Simulation summary

We ran DFT (r2SCAN) on Hf4CN3 (No. 221) and found that its formation energy is -1.83 eV per atom. We ran DFT (PBEsol) on TaVO5 (No. 26) and found that its formation energy is -2.54 eV per atom. Experimentally, Si3N4 (P31c) has a formation enthalpy of -828.7 kJ/mol (powder, 298.15 K, fluorine combustion calorimetry). We ran PBE+D3 on alpha-Si3N4 (P31c) (remark: doubtful: it includes the strain energy of another functional's geometry) and found that its formation energy is -1.15 eV per atom. When Ta2W3CN4 (No. 187) is calculated with TPSS (remark: doubtful: it includes the strain energy of another functional's geometry), the formation energy is -0.43 eV per atom. We ran DFT (PBEsol) on Sr2TiZrO6 (No. 123) and found that its formation energy is -3.30 eV per atom. When SiZr3O8 (No. 47) is calculated with DFT (PBE) (remark: doubtful: it includes the strain energy of another functional's geometry), the formation energy is -2.85 eV per atom. When BaSrTiZrO6 (No. 47) is calculated with SevenNet-0 (machine-learned potential), the formation energy is -3.19 eV per atom. When Ge3Si5 (No. 8) is calculated with DFT (PBE) (remark: doubtful: it includes the strain energy of another functional's geometry), the formation energy is 0.03 eV per atom. As measured, InSb (F-43m) has a formation enthalpy of -30.5 kJ/mol. When wurtzite InSb (started as Cmc21) is calculated with PET-MAD-S 1.6 (machine-learned potential), the formation energy is -0.23 eV per atom. When WTaGe2Si2 (No. 123) is calculated with DFT (LDA) (remark: doubtful: it includes the strain energy of another functional's geometry), the formation energy is -0.28 eV per atom. We ran MACE-MPA-0+D3(BJ) (machine-learned potential) on In2SeS (No. 187) (P-6m2 order with 0% unlike pairs) and found that its formation energy is -0.55 eV per atom. We ran DFT (LDA) on GaAlO3 (No. 161) (remark: doubtful: it includes the strain energy of another functional's geometry) and found that its formation energy is -2.79 eV per atom. In the lab, HfSiO4 (hafnon (zircon structure), I41/amd) shows a formation enthalpy of -2050.6 kJ/mol (298 K, drop solution calorimetry). We ran DFT (r2SCAN) on HfSiO4 (I41md) and found that its formation energy is -3.23 eV per atom. We ran MACE-MPA-0 (machine-learned potential) on WVS3Te (No. 31) (remark: doubtful: it includes the strain energy of another functional's geometry) and found that its formation energy is -0.63 eV per atom. We ran SevenNet-l3i5 (machine-learned potential) on GaIn3PAs3 (Amm2) and found that its formation energy is -0.26 eV per atom. We ran DFT (PBE) on ScBa2TaO6 (No. 25) and found that its formation energy is -3.16 eV per atom.